Simulation summary

| crystal | space group | system | functional | result | experiment |
|---|---|---|---|---|---|
| monoclinic PbAg2O2 | C2/c, No. 15 | - | GGA-PBE | a-axis length 8.796 angstrom; length of lattice vector b 9.128 angstrom; unit-cell parameter c 6.232 angstrom; ρ_calc 8.089 g/cm^3; average nearest-neighbor distance ⟨dNN⟩ 2.144 angstrom; cell angle beta (conventional cell) 131.7 ° | b = 8.704 Å (crystal structure refinement, on the paper's own axes) |
| monoclinic ordered Zr0.5Ti0.5Se2 | P2/m, No. 10 | +1% biaxial strain in the (100) plane | PBE+D3(BJ) | a-axis length 5.894 angstrom; length of lattice vector b 3.649 angstrom; unit-cell parameter c 6.328 angstrom; ρ_calc 5.551 g/cm^3; average nearest-neighbor distance ⟨dNN⟩ 2.593 angstrom; minimum first-shell coordination distance d_min of Se 2.577 angstrom | - |
| rhombohedral ordered Sn0.5Ge0.5Te | R3m, No. 160 | -2% biaxial strain in the (0001) plane | GGA-PBEsol | a-axis length 4.209 angstrom; unit-cell parameter c 43.94 angstrom; ρ_calc 6.599 g/cm^3; average nearest-neighbor distance ⟨dNN⟩ 2.930 angstrom; minimum first-shell coordination distance d_min of Te 2.855 angstrom; longest center-to-vertex distance in the Te coordination polyhedron 3.247 angstrom | - |
| alpha-SnO | - | - | PBE+D3(BJ) | a-axis length 3.838 angstrom; unit-cell parameter c 4.747 angstrom; ρ_calc 6.400 g/cm^3; average nearest-neighbor distance ⟨dNN⟩ 2.243 angstrom | a = 3.79, c = 4.83 Å (romarchite), density 6.45 g/cm³ (given as specific gravity) |
| LaAlSi | I41md | -1% biaxial strain in the (001) plane | GGA-PBE | a-axis length 4.281 angstrom; unit-cell parameter c 14.78 angstrom; ρ_calc 4.758 g/cm^3; average nearest-neighbor distance ⟨dNN⟩ 2.721 angstrom; minimum first-shell coordination distance d_min of Al 2.452 angstrom; longest center-to-vertex distance in the Al coordination polyhedron 2.475 angstrom | unstrained LaAlSi (I41md): a = 4.306, c = 14.664 Å (single crystal, 150 K, single-crystal X-ray diffraction) |
| β-tin-type InSb | I-4m2, No. 119 | +1% biaxial strain in the (001) plane | r²SCAN | a-axis length 5.911 angstrom; unit-cell parameter c 3.195 angstrom; ρ_calc 7.037 g/cm^3; average nearest-neighbor distance ⟨dNN⟩ 3.062 angstrom; minimum first-shell coordination distance d_min of Sb 3.062 angstrom; longest center-to-vertex distance in the Sb coordination polyhedron 3.195 angstrom | unstrained InSb (cubic -43m, F-43m): density 5770 kg/m³ |
| monoclinic IrTi7Si8 | Pm, No. 6 | -1% biaxial strain in the (001) plane | GGA-PBEsol | a-axis length 4.891 angstrom; length of lattice vector b 3.652 angstrom; unit-cell parameter c 12.73 angstrom; ρ_calc 5.494 g/cm^3; average nearest-neighbor distance ⟨dNN⟩ 2.453 angstrom; minimum first-shell coordination distance d_min of Ti 2.489 angstrom | - |
| hexagonal Rh9Gd2B4C2 | P6/mmm, No. 191 | - | PBE+U | a-axis length 5.604 angstrom; unit-cell parameter c 8.516 angstrom | - |
| tetragonal SnCuAg | I4mm, No. 107 | at 16 GPa | r²SCAN | a-axis length 3.367 angstrom; unit-cell parameter c 8.277 angstrom; ρ_calc 10.27 g/cm^3; average nearest-neighbor distance ⟨dNN⟩ 2.680 angstrom | - |
| monoclinic ZrHf2Se4Te2 | C2/m, No. 12 | +1.2% biaxial strain in the (100) plane | PBE+D3(BJ) | a-axis length 14.28 angstrom; length of lattice vector b 3.815 angstrom; unit-cell parameter c 9.119 angstrom; ρ_calc 7.109 g/cm^3; average nearest-neighbor distance ⟨dNN⟩ 2.711 angstrom; minimum first-shell coordination distance d_min of Hf 2.655 angstrom | - |
| hexagonal Pt6HfSi6 | P6/mmm, No. 191 | at 10 GPa | GGA-PBEsol | a-axis length 5.357 angstrom; unit-cell parameter c 7.656 angstrom; ρ_calc 13.25 g/cm^3; average nearest-neighbor distance ⟨dNN⟩ 2.460 angstrom; minimum first-shell coordination distance d_min of Hf 2.637 angstrom; longest center-to-vertex distance in the Hf coordination polyhedron 2.637 angstrom | - |
| tetragonal MnHf10Sb5 | I422, No. 97 | - | GGA-PBE | a-axis length 11.02 angstrom; unit-cell parameter c 5.559 angstrom | - |
| KCuTiN2 | P-4m2 | +1% biaxial strain in the (001) plane | GGA-PBEsol | a-axis length 3.595 angstrom; unit-cell parameter c 6.116 angstrom; ρ_calc 3.750 g/cm^3; average nearest-neighbor distance ⟨dNN⟩ 2.175 angstrom; minimum first-shell coordination distance d_min of Cu 2.021 angstrom; longest center-to-vertex distance in the Cu coordination polyhedron 2.021 angstrom | - |
| Zn5S3Se2 | R3m | - | GGA-PBEsol | a-axis length 3.865 angstrom; unit-cell parameter c 47.48 angstrom; ρ_calc 4.711 g/cm^3; average nearest-neighbor distance ⟨dNN⟩ 2.344 angstrom; minimum first-shell coordination distance d_min of Se 2.405 angstrom; longest center-to-vertex distance in the Se coordination polyhedron 2.441 angstrom | - |
| monoclinic GaAl3Ta2Sc2Si4 | C2, No. 5 | -2% biaxial strain in the (001) plane | GGA-PBE | a-axis length 8.925 angstrom; length of lattice vector b 8.448 angstrom; unit-cell parameter c 5.139 angstrom; ρ_calc 6.127 g/cm^3; average nearest-neighbor distance ⟨dNN⟩ 2.645 angstrom; minimum first-shell coordination distance d_min of Ga 2.659 angstrom | - |
| HfTiS2Se2 | - | sheet, +1.5% uniaxial strain along a shortest lattice vector | r²SCAN | a-axis length 3.664 angstrom; length of lattice vector b 6.218 angstrom; average nearest-neighbor distance ⟨dNN⟩ 2.507 angstrom; vertical height h between the lowest and highest atoms 2.962 angstrom; minimum first-shell coordination distance d_min of S 2.457 angstrom; longest center-to-vertex distance in the S coordination polyhedron 2.514 angstrom | - |
| tetragonal AlCuLa2 | P4/mmm, No. 123 | -0.5% uniaxial strain along [001] | GGA-PBE | a-axis length 3.675 angstrom; unit-cell parameter c 7.693 angstrom; ρ_calc 5.888 g/cm^3; average nearest-neighbor distance ⟨dNN⟩ 3.213 angstrom; minimum first-shell coordination distance d_min of La 3.192 angstrom; longest center-to-vertex distance in the La coordination polyhedron 3.983 angstrom | - |
| rhombohedral Ni3BiLi4O8 | R-3m, No. 166 | - | PBE+U | a-axis length 6.064 angstrom; unit-cell parameter c 14.80 angstrom | - |
| Ba3TaTi2O9 | P4/mmm | - | r²SCAN | a-axis length 4.034 angstrom; unit-cell parameter c 12.16 angstrom; ρ_calc 6.988 g/cm^3; average nearest-neighbor distance ⟨dNN⟩ 2.156 angstrom; minimum first-shell coordination distance d_min of Ta 1.991 angstrom; longest center-to-vertex distance in the Ta coordination polyhedron 2.017 angstrom | - |
| trigonal Ge2InSbTe5 | P3m1, No. 156 | -1.5% uniaxial strain along [1-100] | rVV10 | a-axis length 4.272 angstrom; unit-cell parameter c 17.70 angstrom; ρ_calc 5.997 g/cm^3; average nearest-neighbor distance ⟨dNN⟩ 2.951 angstrom; minimum first-shell coordination distance d_min of Sb 3.043 angstrom; longest center-to-vertex distance in the Sb coordination polyhedron 3.215 angstrom | unstrained Ge2InSbTe5 (trigonal, P-3m1): density 6.4356 g/cm³ (X-ray density from lattice parameters) |
| hexagonal Zn2PI | P-6m2, No. 187 | at 0.5 GPa | GGA-PBEsol | a-axis length 3.768 angstrom; unit-cell parameter c 6.594 angstrom; ρ_calc 5.911 g/cm^3; average nearest-neighbor distance ⟨dNN⟩ 2.613 angstrom; avg. NN distance at the P site (6 neighbors) 2.503 angstrom | - |
| tetragonal ReWO6 | P4/mmm, No. 123 | at 8 GPa | GGA-PBEsol | a-axis length 3.750 angstrom; unit-cell parameter c 7.502 angstrom; ρ_calc 7.337 g/cm^3; average nearest-neighbor distance ⟨dNN⟩ 1.868 angstrom; minimum first-shell coordination distance d_min of W 1.875 angstrom; longest center-to-vertex distance in the W coordination polyhedron 1.894 angstrom | - |
| wurtzite BP | P63mc, No. 186 | - | GGA-PBEsol | a-axis length 3.180 angstrom; unit-cell parameter c 5.275 angstrom; ρ_calc 3.004 g/cm^3; average nearest-neighbor distance ⟨dNN⟩ 1.952 angstrom | BP (F-43m): density 2.9 g/cm³ |
| ScCu2InO4 | P-3m1 | - | r²SCAN | a-axis length 3.266 angstrom; unit-cell parameter c 11.50 angstrom; ρ_calc 5.483 g/cm^3; average nearest-neighbor distance ⟨dNN⟩ 1.911 angstrom; minimum first-shell coordination distance d_min of Cu 1.824 angstrom; longest center-to-vertex distance in the Cu coordination polyhedron 1.839 angstrom | - |